Task: estimate the r²SCAN result for trigonal Ta₂N₃ in P-3m1.
Answer: net magnetization 0.00 μB per atom

Task: estimate the a fit to the RPA's screening (on r2SCAN's bands) result for rhombohedral Ge₂Si₁₇ in R3.
Answer: range-separation parameter μ 1.21 Å⁻¹

Q: What does r2SCAN+rVV10 give for triclinic Cs₂Sb₃As₃Te in P-1?
A: The average volume per atom is 39.2 Å³ per atom.

When LaScO3 (Pnma) is measured, the volume is 13.31 Å³/atom (diffraction).
Q: What does HSE give for hexagonal LaScO₃ in P6₃/mmc?
A: The average volume per atom is 15.0 Å³ per atom.

Q: What does HSE give for CuZnBeGaS4 in P2221?
A: The theoretical smallest direct gap is 3.03 eV.

Q: What does r2SCAN+rVV10 give for NaAgF4 in I4/mcm?
A: The net magnetization is 0.00 μB per atom.

Task: estimate the the study of a defect (r2SCAN, against HSE06's band edges) result for Cuᵢ in thortveitite-type Sc₂Si₂O₇.
Answer: ΔH_f of the defect at E_F = E_VBM + E_g/2 in its most favorable growth limit 2.37 eV and formation energy of interstitial Cu at mid-gap, referenced to elemental Cu 2.37 eV

Task: estimate the a search for hops corrected in HSE06 (with a learned potential, which alone relaxed some or all structures) result for hexagonal Mg₃₂TeSe₂₅S₆ in P-6m2 (ion: Mg, by: vacancy, directions: 1).
Answer: V_Mg hopping barrier E_mig for the easiest percolating pathway at the HSE06 level 0.15 eV

Task: estimate the r²SCAN result for trigonal BaTaSbO₆ in P312.
Answer: ΔE_f -2.64 eV/atom

Task: estimate the LAK result for orthorhombic BaCaMgP₂ in Cmc2₁.
Answer: net magnetization 0.00 μB per atom

Q: What does r2SCAN+rVV10 give for orthorhombic Ba₃SrAg₈Si₄S₁₆ in P222?
A: The ρ_calc is 4.61 g/cm^3, the E_hull (compound itself excluded from the hull) is 0 meV/atom and the cohesive energy of the solid is 4.25 eV/atom.

Task: estimate the r²SCAN result for KWO3 in P63/mmc.
Answer: ΔE_f -2.19 eV/atom